Calculated properties

Bi3MoO36Ta12 in P1
functional: r2SCAN
V/N: 12.9 Å3/atom

Hf2Ti3N5 in R-3m
functional: r2SCAN
V/N: 10.4 Å3/atom

Al2Ge2Sr in P-3m1
functional: r2SCAN
V/N: 23.1 Å3/atom

Ge11Ta18W in C2
functional: r2SCAN
V/N: 16.7 Å3/atom

calcite-type NNaO3
functional: r2SCAN
V/N: 12.2 Å3/atom
expt.: volume 12.48 Å³/atom (293 K, diffraction)

CsCl-type LaTl
functional: r2SCAN+rVV10
V/N: 30.9 Å3/atom
expt.: volume 30.49 Å³/atom (diffraction)

As16Be8RhSi4Sn3 in I-4
functional: r2SCANh
V/N: 20.0 Å3/atom

Bi2CuZr6 in P-62m
functional: r2SCAN
V/N: 22.4 Å3/atom

Sr2Zn2Al in Immm
functional: r2SCAN
V/N: 26.5 Å3/atom

UZrN2 in R-3m
functional: r2SCAN
V/N: 13.3 Å3/atom

BaGa3Pt in Cmcm
functional: r2SCAN+rVV10
V/N: 21.3 Å3/atom

Pd3V in Pm-3m
functional: r2SCAN
V/N: 14.6 Å3/atom
expt.: Pd3V (I4/mmm): volume 14.34 Å³/atom (diffraction)

ilmenite-type MgGeO3 in R-3
functional: optB86b-vdW
V/N: 9.9 Å3/atom
expt.: volume 9.67 Å³/atom (diffraction)

MoNb3 in P4/mmm
functional: r2SCAN
V/N: 17.3 Å3/atom

ErF4Na in I41/amd
functional: r2SCAN
V/N: 12.6 Å3/atom

Ca4Cu3Pd in Pm
functional: r2SCAN
V/N: 23.5 Å3/atom

Mo2O11P3 in C2
functional: r2SCAN+U
V/N: 13.5 Å3/atom

Nb5S20V3 in Cm
functional: r2SCAN+rVV10
V/N: 19.2 Å3/atom

YZnGe in P63/mmc
functional: r2SCAN
V/N: 20.1 Å3/atom

GePd2 in I4/mmm
functional: r2SCAN
V/N: 16.4 Å3/atom

BPt in R-3m
functional: r2SCAN+D4
V/N: 11.5 Å3/atom
expt.: BPt (P63/mmc): volume 9.91 Å³/atom (diffraction)

Mo6S8Sm in R-3
functional: r2SCAN
V/N: 18.4 Å3/atom

SSb3Zr5 in P63/mcm
functional: r2SCAN
V/N: 21.0 Å3/atom

GdAu in Cmcm
functional: r2SCAN
V/N: 24.5 Å3/atom
expt.: GdAu (Pm-3m): volume 23.19 Å³/atom (diffraction)